Calculated properties

Crystal	Symmetry	Case	Theory	Calculated minimum direct energy gap [eV]	lab value
HgTe	P3221	-	GW (G0W0@PBE)	1.204	HgTe (F-43m): band gap = 0 eV (a semimetal, at an unstated temperature)
orthorhombic Sn2SSe	Pmn21	-0.5% uniaxial strain along [001]	hybrid DFT (HSE06)	1.460	-
trigonal magnesium silicon nitride (MgSiN2)	P3m1	at 12 GPa	PW91	1.959	MgSiN2 (Pna21): smallest direct gap = 6.35 eV (film, optical transmittance)
trigonal MgCdSTe	P3m1	+3% biaxial strain in the (0001) plane, other dimensions held	PW91	0.587	-
cubic Li4Br3Cl	Pm-3m	+1.12% shear strain between [001] and [110]	HSE06@PBE	6.289	-
tetragonal Cd2SSe	P-4m2	-	GW (G0W0@PBE)	1.289	-
tetragonal YBi2O4Cl	P4/mmm	+1.5% biaxial strain in the (110) plane	DFT-LDA	1.555	-
trigonal Zn2SSe	P3m1	-1.2% biaxial strain in the (0001) plane	HSE06@PBE	2.626	-
hexagonal AlInO3	P63/mmc	-	HSEsol	4.000	-
monoclinic Sc4In3AlN8	Pm	-	PBE0	3.124	-
monoclinic In5PAs4	Cm	-4.5% biaxial strain in the (001) plane	HSEsol	0.524	-
CuScSi2O6	C2/c	-	hybrid DFT (HSE06)	4.590	-